| compound | symmetry | case | method | result | experiment |
|---|---|---|---|---|---|
| LiPtAl2 | Fm-3m | - | r²SCAN, harmonic | r2SCAN frequency of the lowest optical mode at Γ (negative values denote imaginary frequencies) 196 1/cm; highest Γ-point phonon frequency without LO-TO splitting (r2SCAN) 435 1/cm; lowest r2SCAN vibrational frequency among modes that double the unit cell (negative for an imaginary mode) 80 1/cm; r²SCAN minimum phonon frequency (negative if imaginary, otherwise set to 0) 0 1/cm; r²SCAN maximum phonon frequency ω_max 469 1/cm; r²SCAN mean phonon frequency 260 1/cm | - |
| LiGeCl3 | P63 | - | r²SCAN, harmonic | r2SCAN frequency of the lowest optical mode at Γ (negative values denote imaginary frequencies) 59 1/cm; highest Γ-point phonon frequency without LO-TO splitting (r2SCAN) 350 1/cm; lowest r2SCAN vibrational frequency among modes that double the unit cell (negative for an imaginary mode) 19 1/cm; r²SCAN maximum phonon frequency ω_max 350 1/cm; r²SCAN mean phonon frequency 155 1/cm; upper-to-lower edge frequency ratio of the lowest phonon band gap (r2SCAN, 1 if no gap) 1.09 | - |
| NaNO3 | P-1 | - | r²SCAN, harmonic | r2SCAN frequency of the lowest optical mode at Γ (negative values denote imaginary frequencies) 38 1/cm; highest Γ-point phonon frequency without LO-TO splitting (r2SCAN) 1424 1/cm; lowest r2SCAN vibrational frequency among modes that double the unit cell (negative for an imaginary mode) -23 1/cm; r²SCAN minimum phonon frequency (negative if imaginary, otherwise set to 0) -23 1/cm; r²SCAN maximum phonon frequency ω_max 1501 1/cm | NaNO3 (R-3c): highest zone-centre phonon = 1384 cm⁻¹ (powder, film, micro-Raman) |
| Sc2GeF8 | Cc | - | r²SCAN+rVV10, harmonic | r2SCAN frequency of the lowest optical mode at Γ (negative values denote imaginary frequencies) 34 1/cm; highest Γ-point phonon frequency without LO-TO splitting (r2SCAN) 659 1/cm; lowest r2SCAN vibrational frequency among modes that double the unit cell (negative for an imaginary mode) -64 1/cm; r²SCAN minimum phonon frequency (negative if imaginary, otherwise set to 0) -64 1/cm; r²SCAN maximum phonon frequency ω_max 674 1/cm | - |
| CaYAlO4 | P4/nmm | - | r²SCAN, harmonic | r2SCAN frequency of the lowest optical mode at Γ (negative values denote imaginary frequencies) 91 1/cm; highest Γ-point phonon frequency without LO-TO splitting (r2SCAN) 804 1/cm; lowest r2SCAN vibrational frequency among modes that double the unit cell (negative for an imaginary mode) -89 1/cm; r²SCAN minimum phonon frequency (negative if imaginary, otherwise set to 0) -89 1/cm; r²SCAN maximum phonon frequency ω_max 868 1/cm | - |
| GeH4 | I-43m | - | r²SCAN+D4, harmonic | r2SCAN frequency of the lowest optical mode at Γ (negative values denote imaginary frequencies) 192 1/cm; highest Γ-point phonon frequency without LO-TO splitting (r2SCAN) 2166 1/cm; lowest r2SCAN vibrational frequency among modes that double the unit cell (negative for an imaginary mode) -12 1/cm; r²SCAN maximum phonon frequency ω_max 2193 1/cm | - |
| ScNi2Al3 | P6/mmm | element: Sc | r²SCAN, harmonic | r2SCAN frequency of the lowest optical mode at Γ (negative values denote imaginary frequencies) 119 1/cm; highest Γ-point phonon frequency without LO-TO splitting (r2SCAN) 410 1/cm; lowest r2SCAN vibrational frequency among modes that double the unit cell (negative for an imaginary mode) 79 1/cm; r²SCAN minimum phonon frequency (negative if imaginary, otherwise set to 0) 0 1/cm; r²SCAN maximum phonon frequency ω_max 441 1/cm; r²SCAN mean phonon frequency 239 1/cm | - |
| LiNbN2 | P3m1 | - | r²SCAN, harmonic | r2SCAN frequency of the lowest optical mode at Γ (negative values denote imaginary frequencies) -39 1/cm; highest Γ-point phonon frequency without LO-TO splitting (r2SCAN) 680 1/cm; lowest r2SCAN vibrational frequency among modes that double the unit cell (negative for an imaginary mode) -116 1/cm; r²SCAN minimum phonon frequency (negative if imaginary, otherwise set to 0) -116 1/cm; r²SCAN maximum phonon frequency ω_max 742 1/cm | - |
| RbNaIn2Te4 | I422 | element: Na | r²SCAN+rVV10, harmonic | r2SCAN frequency of the lowest optical mode at Γ (negative values denote imaginary frequencies) 22 1/cm; highest Γ-point phonon frequency without LO-TO splitting (r2SCAN) 190 1/cm; lowest r2SCAN vibrational frequency among modes that double the unit cell (negative for an imaginary mode) 16 1/cm; r²SCAN maximum phonon frequency ω_max 193 1/cm | - |
| LaPt2Si2 | P4/nmm | - | r²SCAN, harmonic | r2SCAN frequency of the lowest optical mode at Γ (negative values denote imaginary frequencies) 56 1/cm; highest Γ-point phonon frequency without LO-TO splitting (r2SCAN) 342 1/cm; lowest r2SCAN vibrational frequency among modes that double the unit cell (negative for an imaginary mode) 26 1/cm; r²SCAN minimum phonon frequency (negative if imaginary, otherwise set to 0) 0 1/cm; r²SCAN maximum phonon frequency ω_max 351 1/cm; r²SCAN mean phonon frequency 175 1/cm | - |
| double perovskite Ba2MgUO6 | - | - | r²SCAN, harmonic | r2SCAN frequency of the lowest optical mode at Γ (negative values denote imaginary frequencies) -6 1/cm; highest Γ-point phonon frequency without LO-TO splitting (r2SCAN) 751 1/cm; lowest r2SCAN vibrational frequency among modes that double the unit cell (negative for an imaginary mode) 67 1/cm; r²SCAN maximum phonon frequency ω_max 751 1/cm; r2SCAN octahedral tilt mode frequency (negative if imaginary) -6 1/cm | highest zone-centre phonon = 753 cm⁻¹ (powder, Raman) |
| IO2 | P21/c | - | r²SCAN+rVV10, harmonic | r2SCAN frequency of the lowest optical mode at Γ (negative values denote imaginary frequencies) 46 1/cm; highest Γ-point phonon frequency without LO-TO splitting (r2SCAN) 831 1/cm; lowest r2SCAN vibrational frequency among modes that double the unit cell (negative for an imaginary mode) 27 1/cm; r²SCAN minimum phonon frequency (negative if imaginary, otherwise set to 0) 0 1/cm; r²SCAN maximum phonon frequency ω_max 831 1/cm; r²SCAN mean phonon frequency 319 1/cm | highest zone-centre phonon = 830 cm⁻¹ (Raman spectroscopy) |
| Cs2AgBi | Cmcm | - | r²SCAN+rVV10, harmonic | r2SCAN frequency of the lowest optical mode at Γ (negative values denote imaginary frequencies) 21 1/cm; highest Γ-point phonon frequency without LO-TO splitting (r2SCAN) 168 1/cm; lowest r2SCAN vibrational frequency among modes that double the unit cell (negative for an imaginary mode) 12 1/cm; r²SCAN minimum phonon frequency (negative if imaginary, otherwise set to 0) 0 1/cm; r²SCAN maximum phonon frequency ω_max 171 1/cm; r²SCAN mean phonon frequency 60 1/cm | - |
| NbNCl | Pmmn | - | r²SCAN+rVV10, harmonic | r2SCAN frequency of the lowest optical mode at Γ (negative values denote imaginary frequencies) 132 1/cm; highest Γ-point phonon frequency without LO-TO splitting (r2SCAN) 593 1/cm; lowest r2SCAN vibrational frequency among modes that double the unit cell (negative for an imaginary mode) -135 1/cm; r²SCAN minimum phonon frequency (negative if imaginary, otherwise set to 0) -135 1/cm; r²SCAN maximum phonon frequency ω_max 630 1/cm | - |
| Sc2S3 | Immm | - | r²SCAN+rVV10, harmonic | r2SCAN frequency of the lowest optical mode at Γ (negative values denote imaginary frequencies) 129 1/cm; highest Γ-point phonon frequency without LO-TO splitting (r2SCAN) 332 1/cm; lowest r2SCAN vibrational frequency among modes that double the unit cell (negative for an imaginary mode) 57 1/cm; r²SCAN minimum phonon frequency (negative if imaginary, otherwise set to 0) 0 1/cm; r²SCAN maximum phonon frequency ω_max 427 1/cm; r²SCAN mean phonon frequency 230 1/cm | - |
| ScBeGa | P63/mmc | - | r²SCAN, harmonic | r2SCAN frequency of the lowest optical mode at Γ (negative values denote imaginary frequencies) -227 1/cm; highest Γ-point phonon frequency without LO-TO splitting (r2SCAN) 490 1/cm; lowest r2SCAN vibrational frequency among modes that double the unit cell (negative for an imaginary mode) -40 1/cm; r²SCAN minimum phonon frequency (negative if imaginary, otherwise set to 0) -227 1/cm; r²SCAN maximum phonon frequency ω_max 522 1/cm | - |
| Ba2IrTaS6 | P-3m1 | element: Ba | r²SCAN+rVV10, harmonic | r2SCAN frequency of the lowest optical mode at Γ (negative values denote imaginary frequencies) 42 1/cm; highest Γ-point phonon frequency without LO-TO splitting (r2SCAN) 398 1/cm; lowest r2SCAN vibrational frequency among modes that double the unit cell (negative for an imaginary mode) -41 1/cm; r²SCAN minimum phonon frequency (negative if imaginary, otherwise set to 0) -41 1/cm; r²SCAN maximum phonon frequency ω_max 398 1/cm | - |
| Mg4P2Te | Fd-3m | - | r²SCAN, harmonic | r2SCAN frequency of the lowest optical mode at Γ (negative values denote imaginary frequencies) 82 1/cm; highest Γ-point phonon frequency without LO-TO splitting (r2SCAN) 394 1/cm; lowest r2SCAN vibrational frequency among modes that double the unit cell (negative for an imaginary mode) 56 1/cm; r²SCAN minimum phonon frequency (negative if imaginary, otherwise set to 0) 0 1/cm; r²SCAN maximum phonon frequency ω_max 399 1/cm; r²SCAN mean phonon frequency 218 1/cm | - |
| Li2MgTiO4 | P4/nmm | - | r²SCAN, harmonic | r2SCAN frequency of the lowest optical mode at Γ (negative values denote imaginary frequencies) -55 1/cm; highest Γ-point phonon frequency without LO-TO splitting (r2SCAN) 796 1/cm; lowest r2SCAN vibrational frequency among modes that double the unit cell (negative for an imaginary mode) -57 1/cm; r²SCAN minimum phonon frequency (negative if imaginary, otherwise set to 0) -57 1/cm; r²SCAN maximum phonon frequency ω_max 882 1/cm | - |
| MgH2SO4F2 | C2/c | - | r²SCAN+rVV10, harmonic | r2SCAN frequency of the lowest optical mode at Γ (negative values denote imaginary frequencies) -22 1/cm; highest Γ-point phonon frequency without LO-TO splitting (r2SCAN) 2609 1/cm; lowest r2SCAN vibrational frequency among modes that double the unit cell (negative for an imaginary mode) -40 1/cm; r²SCAN minimum phonon frequency (negative if imaginary, otherwise set to 0) -40 1/cm; r²SCAN maximum phonon frequency ω_max 2781 1/cm | - |
| MgH2 | Fm-3m | - | r²SCAN, harmonic | r2SCAN frequency of the lowest optical mode at Γ (negative values denote imaginary frequencies) 696 1/cm; highest Γ-point phonon frequency without LO-TO splitting (r2SCAN) 1178 1/cm; lowest r2SCAN vibrational frequency among modes that double the unit cell (negative for an imaginary mode) -1410 1/cm; r²SCAN minimum phonon frequency (negative if imaginary, otherwise set to 0) -1410 1/cm; r²SCAN maximum phonon frequency ω_max 1361 1/cm | - |
| K2TiF6 | Fm-3m | - | r²SCAN, harmonic | r2SCAN frequency of the lowest optical mode at Γ (negative values denote imaginary frequencies) -32 1/cm; highest Γ-point phonon frequency without LO-TO splitting (r2SCAN) 608 1/cm; lowest r2SCAN vibrational frequency among modes that double the unit cell (negative for an imaginary mode) -28 1/cm; r²SCAN minimum phonon frequency (negative if imaginary, otherwise set to 0) -32 1/cm; r²SCAN maximum phonon frequency ω_max 677 1/cm | K2TiF6 (trigonal, P-3m1): highest zone-centre phonon = 614 cm⁻¹ (powder, Raman and INS) |
| Cs2KOsO6 | Fmm2 | - | harmonic phonons (r²SCAN, with PBEsol's Born charges) | r2SCAN frequency of the lowest optical mode at Γ (negative values denote imaginary frequencies) 63 1/cm; highest Γ-point phonon frequency without LO-TO splitting (r2SCAN) 851 1/cm; lowest r2SCAN vibrational frequency among modes that double the unit cell (negative for an imaginary mode) 44 1/cm; r²SCAN minimum phonon frequency (negative if imaginary, otherwise set to 0) 0 1/cm; r²SCAN maximum phonon frequency ω_max 858 1/cm; r²SCAN mean phonon frequency 279 1/cm | - |
| Li3OF | R-3m | - | r²SCAN, harmonic | r2SCAN frequency of the lowest optical mode at Γ (negative values denote imaginary frequencies) 94 1/cm; highest Γ-point phonon frequency without LO-TO splitting (r2SCAN) 666 1/cm; lowest r2SCAN vibrational frequency among modes that double the unit cell (negative for an imaginary mode) 70 1/cm; r²SCAN minimum phonon frequency (negative if imaginary, otherwise set to 0) -51 1/cm; r²SCAN maximum phonon frequency ω_max 726 1/cm | - |
| KNa2BiF6 | Pmn21 | - | r²SCAN+rVV10, harmonic | r2SCAN frequency of the lowest optical mode at Γ (negative values denote imaginary frequencies) -26 1/cm; highest Γ-point phonon frequency without LO-TO splitting (r2SCAN) 427 1/cm; lowest r2SCAN vibrational frequency among modes that double the unit cell (negative for an imaginary mode) -22 1/cm; r²SCAN minimum phonon frequency (negative if imaginary, otherwise set to 0) -26 1/cm; r²SCAN maximum phonon frequency ω_max 428 1/cm | - |
| Cs3PaO4 | I-4m2 | - | r²SCAN, harmonic | r2SCAN frequency of the lowest optical mode at Γ (negative values denote imaginary frequencies) 36 1/cm; highest Γ-point phonon frequency without LO-TO splitting (r2SCAN) 541 1/cm; lowest r2SCAN vibrational frequency among modes that double the unit cell (negative for an imaginary mode) -27 1/cm; r²SCAN minimum phonon frequency (negative if imaginary, otherwise set to 0) -27 1/cm; r²SCAN maximum phonon frequency ω_max 674 1/cm | - |
| RbTaF6 | Fm-3m | - | r²SCAN, harmonic | r2SCAN frequency of the lowest optical mode at Γ (negative values denote imaginary frequencies) 14 1/cm; highest Γ-point phonon frequency without LO-TO splitting (r2SCAN) 693 1/cm; lowest r2SCAN vibrational frequency among modes that double the unit cell (negative for an imaginary mode) 11 1/cm; r²SCAN minimum phonon frequency (negative if imaginary, otherwise set to 0) 0 1/cm; r²SCAN maximum phonon frequency ω_max 693 1/cm; r²SCAN mean phonon frequency 245 1/cm | - |
| LaAlF6 | R-3m | - | r²SCAN, harmonic | r2SCAN frequency of the lowest optical mode at Γ (negative values denote imaginary frequencies) -50 1/cm; highest Γ-point phonon frequency without LO-TO splitting (r2SCAN) 619 1/cm; lowest r2SCAN vibrational frequency among modes that double the unit cell (negative for an imaginary mode) 79 1/cm; r²SCAN minimum phonon frequency (negative if imaginary, otherwise set to 0) -50 1/cm; r²SCAN maximum phonon frequency ω_max 717 1/cm | - |
| LiAl(BH4)4 | P-4 | - | r²SCAN+rVV10, harmonic | r2SCAN frequency of the lowest optical mode at Γ (negative values denote imaginary frequencies) 132 1/cm; highest Γ-point phonon frequency without LO-TO splitting (r2SCAN) 2580 1/cm; lowest r2SCAN vibrational frequency among modes that double the unit cell (negative for an imaginary mode) 76 1/cm; r²SCAN minimum phonon frequency (negative if imaginary, otherwise set to 0) 0 1/cm; r²SCAN maximum phonon frequency ω_max 2583 1/cm; r²SCAN mean phonon frequency 1109 1/cm | - |
| Na2LiSn | F-43m | - | r²SCAN, harmonic | r2SCAN frequency of the lowest optical mode at Γ (negative values denote imaginary frequencies) 112 1/cm; highest Γ-point phonon frequency without LO-TO splitting (r2SCAN) 234 1/cm; lowest r2SCAN vibrational frequency among modes that double the unit cell (negative for an imaginary mode) 49 1/cm; r²SCAN minimum phonon frequency (negative if imaginary, otherwise set to 0) 0 1/cm; r²SCAN maximum phonon frequency ω_max 252 1/cm; r²SCAN mean phonon frequency 143 1/cm | - |
| SnCl2 | P31m | - | r²SCAN+rVV10, harmonic | r2SCAN frequency of the lowest optical mode at Γ (negative values denote imaginary frequencies) -12 1/cm; highest Γ-point phonon frequency without LO-TO splitting (r2SCAN) 257 1/cm; lowest r2SCAN vibrational frequency among modes that double the unit cell (negative for an imaginary mode) -33 1/cm; r²SCAN minimum phonon frequency (negative if imaginary, otherwise set to 0) -33 1/cm; r²SCAN maximum phonon frequency ω_max 272 1/cm | - |
| Li4SnS3 | R-3m | - | r²SCAN, harmonic | r2SCAN frequency of the lowest optical mode at Γ (negative values denote imaginary frequencies) 44 1/cm; highest Γ-point phonon frequency without LO-TO splitting (r2SCAN) 430 1/cm; lowest r2SCAN vibrational frequency among modes that double the unit cell (negative for an imaginary mode) -29 1/cm; r²SCAN minimum phonon frequency (negative if imaginary, otherwise set to 0) -29 1/cm; r²SCAN maximum phonon frequency ω_max 470 1/cm | - |